Calculated properties

hcp In by vdW-DF-C09 => density of states within about 0.2 eV of the Fermi energy 0.472 states/eV per atom, Fermi-surface average of v_F 13.12 10⁵ m/s
La₂Au₃Sb in Pmm2 by vdW-DF-C09 => density of states within about 0.2 eV of the Fermi energy 0.515 states/eV per atom
In₂Te in R3̄m, under an applied pressure of 4 GPa by SCAN+rVV10 => density of states within about 0.2 eV of the Fermi energy 0.323 states/eV per atom
MnOsAl in P4/nmm, uniaxially strained by +1% along [100] by MS2 => density of states within about 0.2 eV of the Fermi energy 0.753 states/eV per atom
V₂CGe in R3̄m by hybrid DFT (HSE06) => density of states within about 0.2 eV of the Fermi energy 0.686 states/eV per atom, Fermi-surface average of v_F 4.406 10⁵ m/s
A15 V₃Au, -1.2% equibiaxial strain in (001) by DFT (PBEsol) (remark: doubtful: the average over energy may be far from the value at the Fermi level itself, and can even change the other way) => density of states within about 0.2 eV of the Fermi energy 1.714 states/eV per atom
TaRuCo in P6₃/mmc, under an applied pressure of 9 GPa by DFT (LDA) => density of states within about 0.2 eV of the Fermi energy 0.648 states/eV per atom
Ti₄GaGe in P4/mmm, at the lattice parameters of V₄GaGe by optB88-vdW => density of states within about 0.2 eV of the Fermi energy 0.750 states/eV per atom
B2 MgLa in Pm-3m by DFT (r2SCAN) => density of states within about 0.2 eV of the Fermi energy 1.032 states/eV per atom, Fermi-surface average of v_F 3.534 10⁵ m/s, direction-averaged ω_p 3.589 eV, orientationally averaged ρλ figure of merit 15.94 10⁻¹⁶ Ω m²
V2Ir3Mg in P4/mmm, on the lattice of V2Ir3Al by TM => density of states within about 0.2 eV of the Fermi energy 0.894 states/eV per atom
Mo₂IrSi₃ in P4/mmm by hybrid DFT (HSE06) => density of states within about 0.2 eV of the Fermi energy 0.513 states/eV per atom
CoNi₂ in I4/mmm, +1% equibiaxial strain in (001) by mBEEF => density of states within about 0.2 eV of the Fermi energy 0.743 states/eV per atom, Fermi-surface average of v_F 3.997 10⁵ m/s, spin polarization around the Fermi energy -58.76 %, largest atomic spin magnetic moment 1.924 Bohr magnetons, strain energy 2.360 meV/atom, mean in-plane stress σ_∥ (positive = tensile) 3.226 GPa
In₃P₂ in R3̄m, at the lattice parameters of In₃As₂ by WC => density of states within about 0.2 eV of the Fermi energy 0.316 states/eV per atom
W in Pm-3n, +1% uniaxial strain along [110] by optB88-vdW => density of states within about 0.2 eV of the Fermi energy 0.321 states/eV per atom
FeCoNi in I4mm by DFT (PBEsol) => density of states within about 0.2 eV of the Fermi energy 1.123 states/eV per atom, Fermi-surface average of v_F 2.651 10⁵ m/s, spin polarization around the Fermi energy -65.75 %, Voigt–Reuss–Hill shear modulus 81.52 GPa, E_VRH 216.8 GPa, elastic constant C11 359.6 GPa [experiment: FeCoNi (alloy, Fm-3m): shear modulus = 65 GPa (isotropic average from single-crystal sound velocities); FeCoNi (fcc, Fm-3m): Young's modulus = 162.3 GPa (tensile test)]
CdLaZnIn₂ in I4̄m2 by DFT (r2SCAN) => density of states within about 0.2 eV of the Fermi energy 0.266 states/eV per atom, direction-averaged ω_p 4.231 eV, free-carrier plasma energy in the ab plane 4.415 eV, ħω_p,c 3.837 eV, orientationally averaged ρλ figure of merit 22.86 10⁻¹⁶ Ω m², ρ_0λ within the basal plane 22.55 10⁻¹⁶ Ω m²
Lu₃Ag₂Al in P3̄m1, at the lattice parameters of Y₃Ag₂Al by hybrid DFT (HSE06) => density of states within about 0.2 eV of the Fermi energy 0.567 states/eV per atom
Pt in I4/mmm by DFT (r2SCAN) => density of states within about 0.2 eV of the Fermi energy 1.091 states/eV per atom, Fermi-surface average of v_F 6.760 10⁵ m/s
Mg₂La₃Ga in Cmmm by hybrid DFT (HSE06) => density of states within about 0.2 eV of the Fermi energy 0.798 states/eV per atom
ZrPd₃Au₂ in Cmmm, -2% equibiaxial strain in (001) by hybrid DFT (HSE06) => density of states within about 0.2 eV of the Fermi energy 0.289 states/eV per atom, strain energy 9.569 meV/atom, mean in-plane stress σ_∥ (positive = tensile) -4.843 GPa
L12 TaRh₃, uniaxially strained by -2.4% along [110] by mTASK => density of states within about 0.2 eV of the Fermi energy 0.441 states/eV per atom, Fermi-surface average of v_F 6.130 10⁵ m/s
PdGaAl in F-43m by vdW-DF3-opt2 => density of states within about 0.2 eV of the Fermi energy 0.378 states/eV per atom, Fermi-surface average of v_F 10.84 10⁵ m/s
Mn₂OsSi in F4̄3m by OFR2 (remark: not the ground state) => density of states within about 0.2 eV of the Fermi energy 0.310 states/eV per atom, Fermi-surface average of v_F 2.449 10⁵ m/s, spin polarization around the Fermi energy 84.07 %, largest atomic spin magnetic moment 2.466 Bohr magnetons
SrNiGeN in P4/nmm by DFT (PBEsol) (remark: doubtful) => density of states within about 0.2 eV of the Fermi energy 0.287 states/eV per atom
GeSe₂ in P6₃mc, -4.5% equibiaxial strain in (0001) by rVV10 => density of states within about 0.2 eV of the Fermi energy 0.377 states/eV per atom, strain energy 28.80 meV/atom, mean in-plane stress σ_∥ (positive = tensile) -5.067 GPa
Nb₄Pt in Fmmm, at the lattice parameters of Nb₄Ni by r²SCAN+rVV10 => density of states within about 0.2 eV of the Fermi energy 0.937 states/eV per atom
MoSi2-type Ti2Pd in I4/mmm, +0.75% biaxial strain in the (110) plane by DFT (r2SCAN) => density of states within about 0.2 eV of the Fermi energy 0.595 states/eV per atom, Fermi-surface average of v_F 4.383 10⁵ m/s, strain energy 1.265 meV/atom, mean in-plane stress σ_∥ (positive = tensile) 1.661 GPa
ScZr₃Al₂ in P4̄m2, at the lattice parameters of ScZr₃Sn₂ by hybrid DFT (HSE06) => density of states within about 0.2 eV of the Fermi energy 0.590 states/eV per atom
Cu₂VS₄ in P4̄2m, +2.4% equibiaxial strain in (001) by HSE06+D3(BJ) => density of states within about 0.2 eV of the Fermi energy 0.572 states/eV per atom, strain energy 7.443 meV/atom, mean in-plane stress σ_∥ (positive = tensile) 2.585 GPa
SrMgPtGe₂ in I4̄m2, +0.75% equibiaxial strain in (001) by DFT (r2SCAN) => density of states within about 0.2 eV of the Fermi energy 0.325 states/eV per atom, strain energy 1.018 meV/atom, mean in-plane stress σ_∥ (positive = tensile) 0.959 GPa
NbIr in P4/mmm by DFT (PBEsol) => density of states within about 0.2 eV of the Fermi energy 0.800 states/eV per atom, Fermi-surface average of v_F 6.256 10⁵ m/s
TiGe in P213 by PBEsol+SOC => density of states within about 0.2 eV of the Fermi energy 0.974 states/eV per atom